{"compound": "Ti2CoNiSi2", "space_group": "Pmc21", "system": "neutral nickel vacancy (V_{Ni}), supercell of 24 atoms", "method": "r²SCAN+rVV10", "remark": "doubtful: the average over energy may be far from the value at the Fermi level itself, and can even change the other way", "electronic density of states near the Fermi level (within about 0.4 eV) [states/eV per atom]": 0.715}
{"compound": "L12 TiPd3", "system": "lithium replacing titanium (Li_{Ti}), 1 out of 8", "method": "DFT-PBEsol", "remark": "doubtful: the average over energy may be far from the value at the Fermi level itself, and can even change the other way", "electronic density of states near the Fermi level (within about 0.4 eV) [states/eV per atom]": 0.433}
{"compound": "ditungsten boride", "space_group": "I4/mcm", "system": "nickel replacing tungsten (Ni_{W}), 1 out of 16", "method": "OFR2", "electronic density of states near the Fermi level (within about 0.4 eV) [states/eV per atom]": 0.479}
{"compound": "ZrAuGe2", "space_group": "C2/m", "system": "neutral gold antisite on the germanium site (Au_{Ge}) (next to 4 Au and 4 Zr), supercell of 32 atoms", "method": "DFT-PBEsol", "electronic density of states near the Fermi level (within about 0.4 eV) [states/eV per atom]": 0.428}
{"compound": "Hf2Zr3C2N3", "space_group": "Cm", "system": "neutral native nitrogen interstitial (N_{i}), supercell of 30 atoms", "method": "r²SCAN+SOC", "electronic density of states near the Fermi level (within about 0.4 eV) [states/eV per atom]": 0.242}
{"compound": "Ag5Al6", "space_group": "C2/m", "system": "Cd substituting for Al (next to 2 Ag and 10 Al), 1 in 18", "method": "DFT-PBEsol", "electronic density of states near the Fermi level (within about 0.4 eV) [states/eV per atom]": 0.305}
{"compound": "La2Ir3ZnGe4", "space_group": "C222", "system": "neutral lanthanum vacancy (V_{La}), supercell of 30 atoms", "method": "DFT-r2SCAN", "electronic density of states near the Fermi level (within about 0.4 eV) [states/eV per atom]": 0.497}
{"compound": "TaMoCo3Al7", "space_group": "P1", "system": "Pb substituting for Al (next to 10 Al, 1 Mo and 1 Ta), 1 in 21", "method": "DFT-PBEsol", "electronic density of states near the Fermi level (within about 0.4 eV) [states/eV per atom]": 0.713}
{"compound": "ScTiCu4Ga2", "space_group": "P4/mmm", "method": "EV93", "electronic density of states near the Fermi level (within about 0.4 eV) [states/eV per atom]": 0.574, "spin polarization P close to the Fermi level [%]": 22.00, "largest local magnetic moment (spin contribution) [Bohr magnetons]": 0.492}
{"compound": "TaNiTe2", "space_group": "Pmna", "method": "SOGGA", "electronic density of states near the Fermi level (within about 0.4 eV) [states/eV per atom]": 0.478}
{"compound": "NbTi5C6", "space_group": "P-3m1", "system": "neutral oxygen interstitial (O_{i}), supercell of 48 atoms", "method": "r²SCAN+D3(BJ)", "electronic density of states near the Fermi level (within about 0.4 eV) [states/eV per atom]": 0.199}
{"compound": "La2YRh4Sb3", "space_group": "P-4m2", "system": "neutral Rh-on-Sb antisite (5-fold site), 30-atom cell", "method": "DFT-r2SCAN", "electronic density of states near the Fermi level (within about 0.4 eV) [states/eV per atom]": 0.649}
{"compound": "Heusler TiCo2Al", "space_group": "Fm-3m", "method": "LDA (VWN)", "electronic density of states near the Fermi level (within about 0.4 eV) [states/eV per atom]": 0.712, "spin polarization P close to the Fermi level [%]": 18.20, "largest local magnetic moment (spin contribution) [Bohr magnetons]": 0.392, "experimental value": "ordered moment 0.35 μB (for Co)"}
{"compound": "Ta4Nb4HfTiC10", "space_group": "P2/m", "method": "TPSS", "electronic density of states near the Fermi level (within about 0.4 eV) [states/eV per atom]": 0.305}
{"compound": "Hf3S4Te2", "space_group": "P-3m1", "method": "TASK", "electronic density of states near the Fermi level (within about 0.4 eV) [states/eV per atom]": 0.126}
{"compound": "orthorhombic MnAl6", "system": "palladium replacing manganese (Pd_{Mn}), 1 out of 6", "method": "DFT (LDA)", "electronic density of states near the Fermi level (within about 0.4 eV) [states/eV per atom]": 0.317}
{"compound": "Sr5Ge2Si", "space_group": "I4/mcm", "system": "gallium replacing silicon (Ga_{Si}), 1 out of 4", "method": "TASK", "electronic density of states near the Fermi level (within about 0.4 eV) [states/eV per atom]": 0.462}
{"compound": "Sc5Si2Te", "space_group": "Fmmm", "system": "I substituting for Te, 1 in 4", "method": "r²SCAN+SOC", "electronic density of states near the Fermi level (within about 0.4 eV) [states/eV per atom]": 1.133}
{"compound": "CaCuSn", "space_group": "Pnma", "system": "lead replacing tin (Pb_{Sn}), 1 out of 8", "method": "DFT-PBEsol", "electronic density of states near the Fermi level (within about 0.4 eV) [states/eV per atom]": 0.420}
{"compound": "manganese ditelluride", "space_group": "P-3m1", "system": "titanium replacing manganese (Ti_{Mn}), 1 out of 9", "method": "r²SCAN+rVV10", "electronic density of states near the Fermi level (within about 0.4 eV) [states/eV per atom]": 0.403, "spin polarization P close to the Fermi level [%]": 61.38, "total magnetic moment per cell [Bohr magnetons]": 25.28, "largest local magnetic moment (spin contribution) [Bohr magnetons]": 3.681}
{"compound": "IrSn", "space_group": "P-3m1", "system": "titanium replacing tin (Ti_{Sn}), 1 out of 18", "method": "DFT-PBEsol", "electronic density of states near the Fermi level (within about 0.4 eV) [states/eV per atom]": 0.455}
{"compound": "BaCaCuBiO5", "space_group": "P4mm", "method": "DFT-r2SCAN", "remark": "doubtful", "electronic density of states near the Fermi level (within about 0.4 eV) [states/eV per atom]": 0.197}
{"compound": "MgLa2Al", "space_group": "P4/mmm", "system": "neutral Mg-on-Al antisite, 32-atom cell", "method": "DFT-PBEsol", "electronic density of states near the Fermi level (within about 0.4 eV) [states/eV per atom]": 0.850}
{"compound": "SrMn2Ge2", "space_group": "Fmmm", "method": "AM05", "remark": "doubtful: it relaxed to a cell whose proportions differ from the given one's by over 8%", "electronic density of states near the Fermi level (within about 0.4 eV) [states/eV per atom]": 0.618, "spin polarization P close to the Fermi level [%]": -33.64, "largest local magnetic moment (spin contribution) [Bohr magnetons]": 2.181}